Calculated properties

Crystal	Space group	Case	expt.	Theory	Remark	Theoretical band gap [eV]
In2GaAlO6	R3	+3% strain applied along the [11-20] axis	-	HSE06@PBE	-	3.60
Pb5Se3Te2	C2/m	(0001) biaxial strain, ε = -0.8%	-	r2SCAN0	-	1.55
TlGaSeTe	P-6m2	-	-	HSE06 hybrid DFT	doubtful: the step to a band edge, which was taken from another method's bands, may not hold here	0.00
TiWCu2	Pmm2	using the TiTaCu2 cell parameters	-	DFT (PBE)	-	0.00
I-AuBr	-	strained +3.6% in shear between [001] and [100]	-	GW (G₀W₀@PBEsol)	-	2.35
Ba2ZnSO6	Fm-3m	-	-	SCAN	-	0.00
Fe3CoB4	Imm2	+1% strain applied along the [100] axis	-	DFT (PBEsol)	-	0.00
SrCu2O2	I41/amd	(110) biaxial strain, ε = -1%	unstrained SrCu2O2 (I41/amd): band gap 3.3 eV	PBE+D4	-	1.70
PbCd5S3Se3	Cm	+0.75% shear strain between [100] and [010]	-	HSE06@PBE	-	1.51
GaTe	-	nanosheet	-	PW91	-	1.49
Sn2S3Se	-	nanosheet, +6% uniaxial strain along the shortest lattice vector	-	HSE06 hybrid DFT	-	1.81
CsKHfF6	P3m1	-	-	HSE06@PBE	-	9.51
ZnPTe3	R-3	on the lattice of MnPTe3	-	rev-vdW-DF2	-	0.00
TiVO4	Pmmm	(001) biaxial strain, ε = -1.5%	-	DFT (PBEsol)	-	0.00
La2GaAlS6	C2/m	-	-	DFT-LDA	-	0.61
Pd2ScHg	Fm-3m	-	-	DFT-LDA	-	0.00
GeSi2	P3m1	-3% strain applied along the [0001] axis	-	r2SCANh	-	0.89
AgInBr2	P-3m1	(0001) in-plane biaxial strain of +4.5%, no out-of-plane cell relaxation	-	B3LYP	-	2.76
Pd2GeIn	C222	at 5 gigapascals	-	r2SCAN meta-GGA	-	0.00
ZrPdTe2S2	P2/m	using the PtPdTe2S2 cell parameters	-	LAK	-	0.00
Sb2Te3	R-3m	-	band gap 0.3 eV (tetradymite, 298 K)	revPBE+D3(BJ)	-	0.00
RbCuTiN2	P-4m2	-	-	DFT (PBE)	-	0.88
KInS2	R-3m	+1.5% biaxial strain in the (0001) plane	-	GW (G₀W₀@PBEsol)	-	2.88
Ge2ZrSiO6	Pmm2	-	-	DFT-LDA	-	1.63